Computed values

La3ZrSb5 (space group P63/mcm, hexagonal); r2SCAN+rVV10; volume 28 Å³/atom
Li2BeSiS4(011) surface (space group Pc, monoclinic); r²SCAN; surface energy 0.4 J/m2
MgZrAg (space group P4/nmm, tetragonal); r²SCAN; volume 20 Å³/atom
AlGeO3 (space group P-31m); HSE; calculated band gap 5.0 eV
Na2ZnGeO4 (space group Pc, monoclinic); r2SCAN+rVV10; net moment 0.0 μB/atom
barium sulphate (space group Pnma, orthorhombic); HSE; calculated least direct gap 8.17 eV
MnPd12Bi3 (space group P4/mmm, tetragonal); r²SCAN; density 12.22 g/cm³; energy above competing phases 4 meV/atom; cohesive energy 3.98 eV/atom; states at Fermi level 0.25 per eV per atom
YPt2Zn4(112) surface (space group I4/mmm, tetragonal); r²SCAN; surface energy 1.3 J/m2
MgHgTe2 (space group I-42d, tetragonal), temperature: 300; Boltzmann equation in PBEsol; mean lattice thermal conductivity at 300 K by the Boltzmann equation in PBEsol 0.89 W/(m K); lattice thermal conductivity in its worst direction at 300 K by the Boltzmann equation in PBEsol 0.88 W/(m K); ratio of the best direction's lattice thermal conductivity to the worst's at 300 K by the Boltzmann equation in PBEsol 1.05; mean width of the phonons, as a share of their frequency, at 300 K by the Boltzmann equation in PBEsol 4.01 %; share of the lattice thermal conductivity that is tunnelling between modes at 300 K by the Boltzmann equation in PBEsol 8.88 %
In11S16 (space group P-4m2, tetragonal); r²SCAN; energy of formation -0.7 eV/atom
Mg3CdO4(010) surface (space group Pmn21, orthorhombic); r²SCAN; surface energy 1.2 J/m2
ilmenite-type LiNbO3 (space group R-3); a thermal average over PBEsol's bands (fitted to HSE06's); holes' conductivity mass on HSE06's bands 2.034 mₑ
Co24Pt5 (space group I-43m, cubic); GGA-PBEsol; largest atomic moment 1.76 μB; magnetisation 1.49 T; size of the spin polarisation at Fermi level 72 %; lead of parallel spins over the best other order 169 meV per magnetic atom
ZnAl2Se4 (space group Fd-3m), temperature: 300, mass of: Zn, mass: 161.0; Boltzmann equation in r2SCAN, with Zn's mass set to 161; share of the lattice thermal conductivity that is tunnelling between modes at 300 K by the Boltzmann equation in r2SCAN, with one element's mass changed 5.94 %; share of the heat-carrying phonons' scattering that is by four-phonon collisions at 300 K by the Boltzmann equation in r2SCAN, with one element's mass changed 5.7 %; free path beyond which half of the heat is carried at 300 K by the Boltzmann equation in r2SCAN, with one element's mass changed 109.9 nm; lattice thermal conductivity along a at 300 K by the Boltzmann equation in r2SCAN, with one element's mass changed 6.11 W/(m K); lattice thermal conductivity along b at 300 K by the Boltzmann equation in r2SCAN, with one element's mass changed 6.11 W/(m K); lattice thermal conductivity along c at 300 K by the Boltzmann equation in r2SCAN, with one element's mass changed 6.11 W/(m K)
Y3CBi (space group Cmmm, orthorhombic); r2SCAN+rVV10; energy of formation -0.7 eV/atom
TiTe5 (space group Cmcm, orthorhombic); r2SCAN, from the Fermi surface; mean plasma frequency 2.31 eV
GeSbTe3 (space group R3m, rhombohedral); r2SCAN, from the Fermi surface; mean plasma frequency 4.56 eV
reedmergnerite (NaSi3BO8); r²SCAN; bulk modulus 76 GPa; vs lab value: bulk modulus 68.7 GPa (triclinic feldspar, B ordered in T1o, high-pressure powder X-ray diffraction)
Sr5Ta2O10 (space group P21); DD-r2SCANH with spin-orbit coupling; calculated band gap 6.1 eV
lead zirconate titanate 50/50 (space group P4mm, tetragonal); PBE0; calculated least direct gap 4.65 eV; density 7.84 g/cm³; energy above competing phases 27 meV/atom
Cu2Ag3 (space group P4/nmm); r²SCAN; bulk modulus 118 GPa
spinel zinc manganese oxide; r²SCAN; shear modulus 62 GPa; Young's modulus 164 GPa
Cu2BeSiTe4 (space group I-42m, tetragonal); phonons at Γ and the response to a field (r2SCAN+rVV10); static permittivity, as AMSET was given it 11.9; polar phonon's effective energy 41 meV
lithium zinc orthogermanate (space group Pc, monoclinic); r2SCAN+rVV10; density 4.20 g/cm³; energy above competing phases -21 meV/atom; cohesive energy 4.62 eV/atom